First-principles data

According to PBEsol, a sheet of SnSO4 (+1% biaxial strain in its plane) has an electron affinity χ of 3.53 eV.
At the r²SCAN+D3(BJ) level, Mo₃NbS₈ (Pmm2) (+1.5% [001] uniaxial strain) shows a N(E) within ~0.4 eV of EF of 0.220 states/eV per atom, a strain energy of 2.479 meV atom⁻¹ and a uniaxial stress (tension positive) of 3.041 GPa.
At the vdW-DF-cx level, TaLi₂SbO₆ (R3) shows a theoretical minimum direct band gap of 2.966 eV.
At the PBE level, ordered BaHfSe₁.₅Te₁.₅ (P6̄m2) (1 GPa) shows a cell volume per atom of 31.4 Å3/atom.
According to r²SCAN+D3(BJ), tetragonal potassium metaniobate (+1.6% [100] uniaxial strain) (remark: without LO-TO splitting) has a highest optical phonon frequency at Γ of 592 cm-1. Experiment gives unstrained KNbO3 (orthorhombic perovskite, Amm2) a highest zone-centre phonon of 601 cm⁻¹ (ceramic, Raman).
At the PBE level, a sheet of Sn2GeS6 shows an electron affinity χ of 5.40 eV.
According to vdW-DF-C09, dipotassium monosulfide (Pnma) (in the unit cell of Rb₂S) has a theoretical energy gap of 2.01 eV.
At the r2SCAN level, ordered Zn₂Sn₀.₅Si₀.₅O₄ (I4̄) (in the unit cell of Zn₄GeSiO₈) shows a theoretical minimum direct band gap of 2.596 eV.
According to PBEsol, Sn₂Ag (I4/mmm) has a N(E) within ~0.2 eV of EF of 0.390 states/eV per atom and an average Fermi velocity of 9.934 10⁵ m/s.
According to rSCAN, WMoSe4 (P-6m2) (remark: doubtful: it includes the strain energy of another functional's geometry) has an enthalpy of formation of -0.69 eV/atom.
According to PBE, AgGaTe2 (I-42d) has a shear modulus (VRH average) of 15.90 GPa, an E_Hill of 42.51 GPa, a second-order elastic constant C11 of 57.75 GPa, a second-order elastic constant C12 of 35.22 GPa and a second-order elastic constant C13 of 36.99 GPa.
At the PBEsol level, InYN₂ (R3̄m) (remark: without LO-TO splitting) shows a highest optical phonon frequency at Γ of 544 cm-1.